DFT results

DFT-PBEsol run on Fe10SnSi in C2/m finished: V/N = 11.5 Å³/atom
DFT-r2SCAN run on HfTa2NbN4 in P3m1, No. 156 finished: V/N = 10.8 Å³/atom
DFT-PBEsol run on Y3Pd3ZnCd2 in Amm2, No. 38 finished: V/N = 20.2 Å³/atom
DFT-HSE06 run on Sc3MgO in Pm-3m, No. 221 finished: V/N = 17.9 Å³/atom
PET-OMat-S (machine-learned potential) run on BaCa2Al in P21/m finished: V/N = 39.5 Å³/atom
DFT-r2SCAN run on Ta2CrFe3 in R-3m, No. 166 (remark: doubtful) finished: V/N = 13.6 Å³/atom
PET-OMat-S (machine-learned potential) run on MgCdHgS3 in Imm2, No. 44 finished: V/N = 25.3 Å³/atom
DFT-PBEsol run on BaSi2 (barium silicide) in P6/mmm, No. 191 finished: V/N = 24.1 Å³/atom [observed: volume 26.87 Å³/atom (diffraction)]
DFT-r2SCAN run on Ta2PtPd4 in C2/m, No. 12 finished: V/N = 15.5 Å³/atom
DFT-r2SCAN run on FePt4Pd4 in I4/mmm, No. 139 finished: V/N = 14.9 Å³/atom
DFT-PBEsol run on A15 Nb3Ga finished: V/N = 16.8 Å³/atom [observed: volume 17.21 Å³/atom (diffraction)]
DFT-PBEsol run on SnGeSi14C4 in Pm, No. 6 finished: V/N = 16.7 Å³/atom
r2SCAN+rVV10 run on CrGaS3 in Cmc21 finished: V/N = 19.2 Å³/atom
PET-OMat-S (machine-learned potential) run on CoPdSi in P4/nmm, No. 129 finished: V/N = 12.9 Å³/atom
DFT-r2SCAN run on Ba4MgIn in P4/mmm, No. 123 finished: V/N = 48.9 Å³/atom
MACE-MPA-0 (machine-learned potential) run on Ti2MnIn in P4/mmm, No. 123 (remark: doubtful: it relaxed to a cell whose proportions differ from the given one's by over 8%) finished: V/N = 16.1 Å³/atom
DFT-r2SCAN run on PtGe2 (platinum digermanide) in Pnnm, No. 58 finished: V/N = 17.7 Å³/atom [observed: volume 17.39 Å³/atom (diffraction)]
MACE-MPA-0 (machine-learned potential) run on Nb2Se in C2/m, No. 12 finished: V/N = 18.8 Å³/atom [observed: volume 18.51 Å³/atom (diffraction)]
DFT-PBEsol run on Al3PAs2 in P63mc finished: V/N = 22.1 Å³/atom
vdW-DF-C09 run on Sr2CuS2O in Immm, No. 71 finished: V/N = 19.9 Å³/atom
DFT-HSE06 run on Cs5H4Br in C2/m, No. 12 finished: V/N = 36.8 Å³/atom
MACE-MPA-0 (machine-learned potential) run on NbIr2 in I41/amd, No. 141 finished: V/N = 15.6 Å³/atom
DFT-r2SCAN run on In6AlGaPtO8 in F-43m, No. 216 finished: V/N = 14.7 Å³/atom
DFT-PBEsol run on Rb5Cl4I in I4/mmm finished: V/N = 38.2 Å³/atom